Task: estimate the r2SCAN+D3(BJ) result for rhombohedral Hf$_{3}$TiSe$_{8}$ (R-3m, #166) (under 3 GPa) (remark: doubtful: the gap is so narrow that the bands may be crossed or inverted).
Answer: computed bandgap energy 0.07 eV

Q: What does r2SCAN+SOC give for cubic Y$_{4}$Ir$_{7}$Si$_{6}$ (Im-3m, #229)?
A: The computed bandgap energy is 0.00 eV.

Task: estimate the DFT-HSE06 result for trigonal MgIn$_{2}$S$_{3}$ (P-3m1, #164).
Answer: computed bandgap energy 0.00 eV

Task: estimate the DFT-r2SCAN result for rhombohedral Hg$_{2}$Zn$_{2}$S$_{3}$Te (R3m, #160) (+1% biaxial (11-20) strain at constant perpendicular cell length).
Answer: computed bandgap energy 0.00 eV

Task: estimate the HSEsol result for tetragonal Mg$_{2}$HfAl (P4/mmm, #123) (lattice fixed to that of Mg$_{2}$HfIn).
Answer: computed bandgap energy 0.00 eV

Task: estimate the DFT-r2SCAN result for tetragonal Ir$_{2}$HgGa (P4/mmm, #123).
Answer: computed bandgap energy 0.00 eV

Task: estimate the rSCAN result for C40 TaSi$_{2}$ (P6$_{4}$22, #181) (uniaxial strain ε = +2% along [11-20]).
Answer: computed bandgap energy 0.00 eV
In the lab, unstrained TaSi2 (P6422) shows a band gap of 0 eV (a metal, no gap).

Task: estimate the DFT-HSE06 result for monoclinic Li$_{2}$YScS$_{4}$ (P2/m, #10) (lattice fixed to that of Li$_{2}$YScSe$_{4}$).
Answer: computed bandgap energy 2.98 eV

Task: estimate the DFT-HSE06 result for Ba₂ScBiTi₂O₉ (#65).
Answer: computed bandgap energy 3.53 eV

Task: estimate the r2SCANh result for trigonal Nb$_{3}$TeI$_{7}$ (P3m1, #156).
Answer: computed bandgap energy 1.18 eV

Q: What does DFT (LDA) give for bcc Ar?
A: The computed bandgap energy is 8.36 eV.
As measured, Ar (solid) has a band gap of 14.2 eV (ionization to conduction band bottom).

Q: What does DFT-HSE06 give for TbAuCu4 (F-43m)?
A: The computed bandgap energy is 0.00 eV.

Q: What does DFT-r2SCAN give for Mg2Mn2S3Se (C2/m)?
A: The computed bandgap energy is 1.68 eV.

Task: estimate the DFT-r2SCAN result for tetragonal La$_{5}$Ga$_{2}$Sn (I4/mcm, #140).
Answer: computed bandgap energy 0.00 eV

Task: estimate the DFT-HSE06 result for orthorhombic Cu$_{3}$AsTe$_{4}$ (Pmn2$_{1}$, #31) (+1.5% (001) biaxial strain).
Answer: computed bandgap energy 0.00 eV

Q: What does DFT-r2SCAN give for monoclinic Y$_{3}$Lu$_{3}$Ta$_{2}$O$_{14}$ (C2, #5)?
A: The computed bandgap energy is 3.91 eV.